Calculated properties

Calculations on ZnMgSi2N4 [No. 4] (-0.8% uniaxial strain along [100]) with PET-OMAD-S+D3(BJ) (machine-learned potential) yield a V/N of 10.2 Å³ per atom. Calculations on PtNbSSe3 [No. 156] with r2SCAN+D3(BJ) yield a DOS within ~0.2 eV of EF of 0.413 states/eV per atom. Calculations on Al2Pb [Fm-3m] with PBE (remark: doubtful) yield a DOS within ~0.2 eV of EF of 0.238 states/eV per atom. With PBE, we obtain for Ti2LaNaO6 [No. 38] (+5.4% shear strain between [010] and [001]) an electron effective mass of 0.84 m₀. Calculations on FeCo2Pd5 [Pm] with PBE yield a magnetic moment of 1.03 μ_B/atom. Calculations on Sn2ZrBa3O9 [No. 123] (-0.5% uniaxial strain along [001]) with PBEsol yield a total energy per atom referenced to zero strain of 0.329 meV/atom and an axial stress under uniaxial loading (tensile positive) of -1.318 GPa. With optB88-vdW, we obtain for rock-salt ZrP (at 2.5 GPa) a V/N of 18.4 Å³ per atom. Measurements on ZrP (Fm-3m) at ambient pressure find a volume of 18.30 Å³/atom (diffraction). Calculations on ordered Ge0.8Si0.2 [No. 74] (-3% biaxial strain in the (010) plane, other dimensions held) with GFN1-xTB (tight binding) yield a total energy per atom referenced to zero strain of 24.40 meV/atom and a half-trace of the in-plane stress tensor (compression negative) of -5.741 GPa.